[hybrid DFT (HSE06)] tetrataenite (NiFe), +1.5% biaxial strain in the (110) plane (remark: doubtful: it relaxed to a cell whose proportions differ from the given one's by over 8%): mean atomic volume = 12.1 Å3/atom [measured: unstrained NiFe (P4/mmm): volume = 11.49 Å³/atom (diffraction)]
[DFT (r2SCAN)] SrSnP (P4/nmm): mean atomic volume = 28.7 Å3/atom
[PBEsol+D4] RbMgH2F (P4/mmm), +2.25% uniaxial strain along [110], other dimensions held: ε(0) = 8.8
[DFT (PBEsol)] TiWPtAl5 (Pmm2): formation energy = -0.41 eV/atom
[SevenNet-l3i5 (machine-learned potential)] Ni8Ga (I4/mmm) (remark: without LO-TO splitting): maximum zone-center phonon frequency (no LO-TO splitting) = 250 cm-1
[PET-OMAD-S+D3(BJ) (machine-learned potential)] ordered BaS0.5Te0.5 (P4/mmm) (remark: without LO-TO splitting): maximum zone-center phonon frequency (no LO-TO splitting) = 145 cm-1
[hybrid DFT (HSE06)] MgSr2Sb2 (P-3m1): mean atomic volume = 34.7 Å3/atom
[DFT-LDA] ordered AlAs0.6Sb0.4 (R3m): directionally averaged hole effective mass (harmonic mean) = 0.212 m_e
[DFT-LDA] BaBi2O4 (C2/m), -1.2% biaxial strain in the (100) plane: mean atomic volume = 17.6 Å3/atom
[DFT (r2SCAN)] NbW3Ru2C3 (P3m1): formation energy = 0.08 eV/atom
[DFT (r2SCAN)] HfMo2SiC4 (P3m1), on the lattice of TiMo2SiC4: density of states within about 0.2 eV of the Fermi energy = 0.193 states/eV per atom
[DFT-LDA] ordered In0.25Al0.75As (Pm): mean atomic volume = 23.5 Å3/atom
[DFT (PBEsol)] Pt3Pd (I4/mmm) (remark: without LO-TO splitting): maximum zone-center phonon frequency (no LO-TO splitting) = 209 cm-1
[hybrid DFT (HSE06)] La6MnZnN2 (I4/mmm): density of states within about 0.2 eV of the Fermi energy = 0.554 states/eV per atom, spin polarization near EF = -35.10 %, largest local spin magnetic moment μ_spin = 4.831 Bohr magnetons
[SevenNet-0 (machine-learned potential)] pyrite-type magnesium peroxide, -4.5% biaxial strain in the (001) plane, other dimensions held: lowest ω_opt(Γ) (< 0 if imaginary) = 143.6 cm-1
[hybrid DFT (HSE06)] Na2SnMg2Te4 (C2/m): lowest ω_opt(Γ) (< 0 if imaginary) = -45.62 cm-1
[GFN1-xTB (tight binding)] brookite (titania), +2.25% shear strain between [100] and [001]: lowest ω_opt(Γ) (< 0 if imaginary) = 84.66 cm-1
[DFT (PBEsol)] CsCl-type ScRu: density of states within about 0.4 eV of the Fermi energy = 0.918 states/eV per atom, max. Γ phonon freq. (computed cell) = 263.7 cm-1
[rVV10] HfSnPt2Se8 (P2/m), +2.4% uniaxial strain along [100], other dimensions held: lowest ω_opt(Γ) (< 0 if imaginary) = -54.77 cm-1
[optPBE-vdW] Ba4Tl3InP4 (Cm) (remark: doubtful): CBM effective mass = 0.51 m_e
[PBEsol+DMFT] KRhS2 (R-3m): theoretical VBM–CBM gap = 0.47 eV
[DFT (r2SCAN)] Hf4PtPd (P4/mmm), +2.4% uniaxial strain along [001]: mean atomic volume = 19.4 Å3/atom
[PET-OMAD-S (machine-learned potential)] Ti3Ta3Si4 (Amm2): modulus of rigidity (Hill average) = 112.6 GPa, Young's modulus (Voigt–Reuss–Hill average) = 277.8 GPa, ν (Hill average) = 0.233, polycrystalline P-wave velocity = 6.063 km/s, isotropic aggregate VS = 3.577 km/s, elastic Debye temperature θD = 477.7 K
[DFT (PBEsol)] W3Mn (Cmmm) (remark: without LO-TO splitting): maximum zone-center phonon frequency (no LO-TO splitting) = 279 cm-1